Simulation summary

Calculations on TiV2 in I4/mmm, #139 with DFT-PBEsol yield a bulk modulus of 158 GPa.

Calculations on CsCr5S8 in C2/m, #12 with DFT-r2SCAN yield a volume of 19.3 Å³ per atom. Experiment gives it a volume of 18.73 Å³/atom (diffraction).

With DFT-r2SCAN, we obtain for a Va_{Cu}⁰ center in Cu2CdSnTeS3 in Cm, #8 (Cu-rich) a formation energy of 0.39 eV.

Calculations on Ca2Ga2GeO7 in P21, #4 with DFT-r2SCAN yield a shear modulus of 35 GPa and a Young's modulus of 92 GPa.

With a hydrogen-like model (on r²SCAN+rVV10's band mass), we obtain for a Va_{Se} center in Hg2CdTeSe2 in Cmc21, #36 (remark: a hydrogen-like estimate) a distance of the anion vacancy's deepest level from a band edge, by HSE06 of 0.01 eV and a defect's donor level by HSE06, below the conduction-band bottom of 0.00 eV.

Calculations on Zr2As3Se in P4mm, #99 with DFT-PBEsol yield a density of 7.12 g/cm³, an energy above competing phases of 27 meV/atom and a states at Fermi level of 0.22 per eV per atom.

With DFT-r2SCAN, we obtain for LaMn2Ge2 in I4/mmm, #139 a volume of 19.8 Å³ per atom.

Calculations on LiPbInO4 in Imma, #74 with DFT-HSE06 yield a calculated band gap of 2.63 eV.

Calculations on Bi4Te5Se in Cm, #8 with r²SCAN+rVV10 yield a shear modulus of 18 GPa and a Young's modulus of 46 GPa.

With BEEF-vdW, we obtain for FeSn2 in I4/mcm a largest atomic moment of 2.13 μB, a magnetisation of 0.00 T, a size of the spin polarisation at Fermi level of 0.00 % and a lead of parallel spins over the best other order of -49 meV per magnetic atom. Experiment gives it an ordered moment of 1.7 μB (for Fe, at 5 K).

With r²SCAN+rVV10, we obtain for the (0001) surface plane of Y2Ag2InSn in P3m1, #156 a surface energy of 1.47 J/m².

Calculations on a Va_{Se}⁰ center in CdAlSbSe in R3m, #160 (Se-rich) with r²SCAN+rVV10 yield a formation energy of 3.37 eV.